Crystal	Symmetry	System	Functional	Result	experimental value
InGaP2	P3m1	+2.4% uniaxial strain along [0001]	GFN1-xTB (tight binding)	atomic volume 24.4 Å^3/atom	-
GeSi3	P-4m2	-	GFN1-xTB (tight binding)	atomic volume 22.6 Å^3/atom	-
boron nitride (BN)	F-43m, No. 216	-	PET-MAD-S 1.6 (machine-learned potential)	κ_l,avg (300 K) 859.7 W/m-K; orientation-averaged phonon thermal conductivity at 300 K for isotopically pure material 1675 W/m-K	thermal conductivity = 6 W/(cm K) (cubic, 300 K)
rutile stannic oxide	P42/mnm, No. 136	-	WC	calculated bandgap 0.87 eV	band gap = 3.8 eV (rutile, powder, UV-vis-NIR diffuse reflectance)